Computed values

compound  space group  system  functional  remark  highest-frequency Γ mode without LO–TO splitting [cm-1]  measured
NiV  Amm2  -  GGA-PBEsol  without LO-TO splitting  287  -
Y2Cr2B3  C2/m  -  GGA-PBEsol  without LO-TO splitting  771  -
C$_{4}$H$_{10}$N$_{2}$O$_{4}$  P2$_{1}$2$_{1}$2$_{1}$  under 2 GPa  rVV10  without LO-TO splitting  3419  -
Nb$_{7}$V  P4/mmm  -  GFN1-xTB (tight binding)  without LO-TO splitting  213  -
In$_{2}$S$_{2}$Te  R3m  -  rev-vdW-DF2  without LO-TO splitting  254  -
C2H5F6N2Bi  P21/c  -  r2SCAN+D4  without LO-TO splitting  3410  -
KInI3  R-3  -  SevenNet-l3i5 (machine-learned potential)  without LO-TO splitting  107  -
MgSc$_{2}$CSn  P4/mmm  -  MACE-MPA-0 (machine-learned potential)  without LO-TO splitting  434  -
Ni$_{5}$Fe$_{2}$Co  Cmmm  -  MEAM (force field)  without LO-TO splitting  306  -
TlGaTe$_{2}$ (thallium gallium telluride)  Ama2  -  PET-MAD-S 1.6 (machine-learned potential)  without LO-TO splitting  246  -
tetragonal thallium monosulfide  I4/mcm  -  BLYP  without LO-TO splitting  263  -
Pd2Si  Fm-3m  -  r²SCAN  without LO-TO splitting  317  -
Al$_{3}$CuPtNi  Pmm2  -  PET-OMat-S (machine-learned potential)  without LO-TO splitting  382  -
HgLi$_{2}$GeS$_{2}$Se$_{2}$  Fmm2  -  GGA-PBEsol  without LO-TO splitting  405  -
AuV$_{2}$Ta$_{6}$  Immm  -  PET-OMAD-S (machine-learned potential)  without LO-TO splitting  233  -
XeC$_{2}$O$_{4}$F$_{2}$  C2/m  -1.5% (100) biaxial strain  rVV10  without LO-TO splitting  2279  -
NbSbTe  P4/nmm  -  r²SCAN  without LO-TO splitting  200  -
CoCdCsH$_{6}$  P312  -  PET-OMat-S (machine-learned potential)  without LO-TO splitting  1822  -
TiFe2Al  P4/mmm  -2.25% biaxial strain in the (100) plane, other dimensions held  GGA-PBEsol  without LO-TO splitting  407  -
GaSnMo$_{6}$  P4/mmm  -  PET-MAD-S 1.6 (machine-learned potential)  without LO-TO splitting  251  -
Na$_{2}$UO$_{4}$ (sodium monouranate)  I4/mmm  -  GGA-PBEsol  without LO-TO splitting  729  -
Mg$_{2}$Ni$_{3}$Pt$_{3}$  Pmmm  -  SevenNet-0 (machine-learned potential)  without LO-TO splitting  323  -
tetragonal BaTiO3  P4mm  -1.2% uniaxial strain along [110]  GGA-PBEsol  without LO-TO splitting  522  unstrained BaTiO3 (P4mm): highest zone-centre phonon 519 cm⁻¹ (polycrystal, Raman)
Pd$_{10}$VTi  C2/m  -  PET-OMat-S (machine-learned potential)  without LO-TO splitting  230  -
MgCa$_{2}$GeN  P4/mmm  -  GGA-PBEsol  without LO-TO splitting  637  -
Co$_{7}$Mn  Im$\bar{3}$m  -  MEAM (force field)  without LO-TO splitting  263  -
Ni$_{2}$PdPtFe$_{4}$  Cmmm  -  MACE-MPA-0 (machine-learned potential)  without LO-TO splitting  226  -
Ge$_{3}$Si  P2$_{1}$/m  -2% (001) biaxial strain  CHGNet 0.3.0 (machine-learned potential)  without LO-TO splitting  468  -
Bi5SeS4  Immm  -  DFT-LDA  without LO-TO splitting  221  -
Ni3Au2AgBi2  Amm2  -  PET-OMat-S (machine-learned potential)  without LO-TO splitting  198  -
ludlockite Fe$_{4}$PbAs$_{10}$O$_{22}$  -  +1% biaxial strain parallel to (001), zero out-of-plane strain  rVV10  not the ground state; without LO-TO splitting  724  -
Mn$_{2}$SnF$_{6}$  P$\bar{3}$1m  -  MACE-MPA-0 (machine-learned potential)  without LO-TO splitting  360  -